First-principles data

Na7Ag5Sb4O16 in P2, no. 3 by r2SCAN meta-GGA → volume 13.1 Å³ per atom
Cs2NaNbOF5 in I4mm, -1% uniaxial strain along [110] by r2SCAN meta-GGA → mean transverse strain 0.325 %
Sr2ZnO2I2 in C2/m, no. 12 by GGA-PBEsol → lowest optical phonon at the zone centre (negative if imaginary) 53.18 cm⁻¹, mean electronic relative permittivity 4.491, long-wavelength refractive index (mean over directions) 2.119
cubic potassium niobate, at 4 gigapascals by PET-MAD-S 1.6+D3(BJ) (machine-learned potential) → volume 12.4 Å³ per atom [experiment: KNbO3 (P4mm) at ambient pressure: volume = 12.98 Å³/atom (diffraction)]
Hf6Co4Cu5Au in Amm2, -0.8% uniaxial strain along [001] by HSE06 hybrid DFT → volume 15.7 Å³ per atom
Ga5AlP4Sb2 in Pmm2, no. 25 by r2SCAN meta-GGA → formation energy -0.40 eV per atom
Sc4Au3Cu in P4/mmm, no. 123, biaxial ε∥ = +1.5%, (001) plane by DFT-LDA → density of states within about 0.2 eV of the Fermi level 0.820 states/eV per atom
Y4Au2ZnGa in R-3m, no. 166 by HSEsol → calculated band gap 0.00 eV
MnPd4 in P-1, no. 2 by PET-OMat-S (machine-learned potential) → volume 15.2 Å³ per atom
U3ReO12 in Im-3m, no. 229, biaxial ε∥ = +2.25%, (110) plane by PET-OMat-S (machine-learned potential) → volume 17.5 Å³ per atom
TiNiCo2 in P4/mmm, no. 123 by GGA-PBEsol → volume 11.1 Å³ per atom
Re3Se2Te4 in P-6m2, no. 187 by DFT-LDA → density of states within about 0.2 eV of the Fermi level 1.078 states/eV per atom, largest spin moment on one atom 0.001 μB
ScCuAl4Ge2 in R-3m, no. 166, shear strain of +3.6% between the [0001] and [11-20] directions by r2SCAN+SOC → density of states within about 0.2 eV of the Fermi level 0.180 states/eV per atom
molybdenum diselenide in P-6m2, no. 187, at 2 gigapascals by rev-vdW-DF2 → hole mass (harmonic mean over directions) 1.023 m_e [experiment: MoSe2 (P63/mmc): hole mass = 0.6 m_e (monolayer, 80 K, micro-ARPES)]
Ni3Cu5 in P4mm, no. 99 by rev-vdW-DF2 (remark: doubtful: it includes the strain energy of another functional's geometry) → formation energy 0.02 eV per atom
ZrIrSi in P-62m, no. 189 by GGA-PBEsol → volume 15.7 Å³ per atom
Si7Ge2Sn5 in R3m, no. 160 by HSE06 hybrid DFT (remark: doubtful: it includes the strain energy of another functional's geometry) → formation energy 0.13 eV per atom
PS3F in Pc, no. 7, biaxial ε∥ = +1.2%, (100) plane by rev-vdW-DF2 → mean electron effective mass 1.34 electron masses
SnZrO3 in P4mm, no. 99, ε_[110] = -0.5%, uniaxial by MACE-MPA-0+D3(BJ) (machine-learned potential) → energy relative to the unstrained cell 0.141 meV/atom, uniaxial stress, positive in tension -0.612 GPa
Ti2V2C3 in R3m, no. 160, biaxial ε∥ = +2%, (0001) plane by r2SCAN meta-GGA → strain normal to the (0001) plane -1.138 %
GdCoGe3 in Cmmm, no. 65 by GGA-PBEsol → density 8.136 g/cm³, mean distance to the nearest neighbour 2.437 Å, lattice constant a 4.068 Å, lattice constant b 21.41 Å, lattice constant c 4.069 Å, shortest distance from Co to another atom 2.262 Å
Fe3Ir in P4/mmm, no. 123, biaxial ε∥ = +2.4%, (001) plane by r2SCAN meta-GGA → density of states within about 0.2 eV of the Fermi level 0.430 states/eV per atom, mean Fermi velocity 4.335 10⁵ m/s, spin polarisation near the Fermi level -33.98 %, largest spin moment on one atom 3.171 μB
BaPb2Te2Se in Immm, no. 71 by DFT-LDA → elastic Debye temperature 175.3 K
In5GaAs3Sb3 in Pmm2, no. 25, biaxial ε∥ = -0.75%, (100) plane by M08-SO → calculated band gap 0.82 eV
Mg2RuH6 in Fm-3m, no. 225, ε_[111] = -2%, uniaxial by GGA-PBEsol (remark: doubtful) → hole mass (harmonic mean over directions) 8.743 m_e
Zr4CrAlN2 in P-6m2, no. 187 by PBEsol+SOC (remark: doubtful) → density of states within about 0.2 eV of the Fermi level 1.231 states/eV per atom
AgCuS in Cmcm, -2% biaxial strain in the (001) plane by GGA-PBEsol → lowest optical phonon at the zone centre (negative if imaginary) 34.95 cm⁻¹
Cu2NiSn in R3m, no. 160, at 7.5 gigapascals by HSE06 hybrid DFT → volume 13.1 Å³ per atom [experiment: Cu2NiSn (Fm-3m) at ambient pressure: volume = 13.26 Å³/atom (diffraction)]
Sn4S5Se2Te in P3m1, -1.5% uniaxial strain along [11-20] by rev-vdW-DF2 → volume 24.7 Å³ per atom
rhombohedral Ba2BiTaO6 by MACE-MPA-0 (machine-learned potential) → energy relative to the Pmm2 structure -86.65 meV/atom
Ni3Pd2Al in C2/m by PET-OMat-S (machine-learned potential) → formation energy -0.23 eV per atom
Ge2TiTe4 in C2/m, no. 12 by GGA-PBEsol → density of states within about 0.2 eV of the Fermi level 0.375 states/eV per atom